DFT results

We ran DFT-r2SCAN on CaRhHgH (space group P-6m2) and found that its room-temperature resistivity is 11.2 μΩ cm. When Y2CCl (space group R-3m, rhombohedral) is calculated with DFT-r2SCAN, the room-temperature resistivity is 35.0 μΩ cm. When HfCu2P2 (space group P-3m1) is calculated with DFT-r2SCAN, the room-temperature resistivity is 25.1 μΩ cm. When HfGeTe (space group P4/nmm, tetragonal) is calculated with DFT-PBEsol, the room-temperature resistivity is 24.6 μΩ cm. We ran DFT-PBEsol on BaBi3 (space group Pm-3m) and found that its room-temperature resistivity is 42.9 μΩ cm. In experiments on BaBi3 (P4/mmm), the resistivity is 160 μΩ cm (single crystal, 295 K, four-probe dc). We ran DFT-r2SCAN on PdIn2 (space group Fm-3m) and found that its room-temperature resistivity is 6.0 μΩ cm. When Y2PI2 (space group P-3m1, trigonal) is calculated with DFT-PBEsol, the room-temperature resistivity is 28.7 μΩ cm. When MgRh4Al3 (space group P4/mmm, tetragonal) is calculated with DFT-r2SCAN, the room-temperature resistivity is 2.7 μΩ cm. When LuAg4In (space group F-43m, cubic) is calculated with DFT-PBEsol, the room-temperature resistivity is 35.2 μΩ cm. We ran DFT-PBEsol on Pt5AlP (space group P4/mmm, tetragonal) and found that its room-temperature resistivity is 19.7 μΩ cm. We ran DFT-PBEsol on CaAu4Zn2 (space group I4/mmm) and found that its room-temperature resistivity is 13.6 μΩ cm. We ran DFT-r2SCAN on KBaNb2O6 (space group P4/mmm) and found that its room-temperature resistivity is 20.6 μΩ cm. When Li3H2 (space group R-3m, rhombohedral) is calculated with DFT-r2SCAN, the room-temperature resistivity is 15.0 μΩ cm. We ran DFT-PBEsol on LiRuP (space group P4/nmm, tetragonal) and found that its room-temperature resistivity is 21.8 μΩ cm. We ran DFT-r2SCAN on Sc2PCl2 (space group P-3m1, trigonal) and found that its room-temperature resistivity is 27.0 μΩ cm. When Pt5HgAs (space group P4/mmm, tetragonal) is calculated with DFT-PBEsol, the room-temperature resistivity is 15.1 μΩ cm.